DFT results

As measured, FeS (P-62c) has a band gap of 0.1 eV (p-type). We ran HISS on FeS in P4/nmm (+2% uniaxial strain along [100]) and found that its computed band gap is 0.00 eV.

We ran LDA on NbSTe in P3m1 and found that its computed band gap is 0.00 eV.

When Sn2CdS2Se in P3m1 (cell parameters taken from Pb2CdS2Se) is calculated with r²SCAN, the computed band gap is 0.59 eV.

We ran LDA (VWN) on Mg3HfZrTiN6 in C2 and found that its computed band gap is 0.70 eV.

When BaTiMnSb2O in Pmmm is calculated with GGA-PBEsol, the computed band gap is 0.00 eV.

We ran HSE06 on Ti3Mo2 in R-3m ((0001)-plane biaxial strain: -1%) and found that its computed band gap is 0.00 eV.

We ran HSE06 on Co2P2SeS in P21 and found that its computed band gap is 1.84 eV.

We ran CAM-B3LYP on Sr2LaTaO6 in R-3 (cell parameters taken from Ca2LaTaO6) and found that its computed band gap is 8.64 eV.

Experimentally, Ba3Lu4O9 (R3) has a band gap of 5.64 eV (powder, diffuse reflectance). When Ba3Lu4O9 in R32 is calculated with GGA-PBEsol, the computed band gap is 3.15 eV.

We ran r²SCAN on In2AlPSb2 in Cm (at 1 GPa) and found that its computed band gap is 0.75 eV.

When HfZrMo2 in Fm-3m (cell parameters taken from HfTaMo2) is calculated with HSE06, the computed band gap is 0.00 eV.

When YScPd2 in Fm-3m (cell parameters taken from YScCu2) is calculated with HSE06, the computed band gap is 0.00 eV.

When NbRh2Al3 in P4/mmm ((001)-plane biaxial strain: -2%) is calculated with r²SCAN, the computed band gap is 0.00 eV.

We ran WC on SiGeO4 in P1 (at 4 GPa) and found that its computed band gap is 4.49 eV.

Experiment gives InP (P63mc) a band gap of 1.42 eV (nanostructure, 300 K, photoluminescence). We ran AM05 on WZ indium phosphide and found that its computed band gap is 0.70 eV.

We ran HSE06 on RuRh4Al5 in P4/mmm and found that its computed band gap is 0.00 eV.

When Na2PtI6 in R-3 (ε_[11-20] = -1.5%, uniaxial) is calculated with HSE06+D3(BJ), the computed band gap is 1.63 eV.

We ran r²SCAN on Y4Se3STe2 in C2 and found that its computed band gap is 1.91 eV.

We ran HSE06@PBE on NaAsH2 in Cm and found that its computed band gap is 2.11 eV.

We ran r²SCAN on GeSi5C5Sn in P3m1 (P = 20 GPa) and found that its computed band gap is 0.00 eV.

When In4Al3P4As3 in R3m is calculated with MS2, the computed band gap is 1.16 eV.

When NbZn2Al in P4/mmm is calculated with HSE06, the computed band gap is 0.00 eV.

We ran HSE06 on AuZn4 in Immm (cell parameters taken from AuAg4) and found that its computed band gap is 0.00 eV.

We ran LMBJ on InAl4As2Sb3 in Cm (ε_[010] = -2%, uniaxial) and found that its computed band gap is 1.26 eV.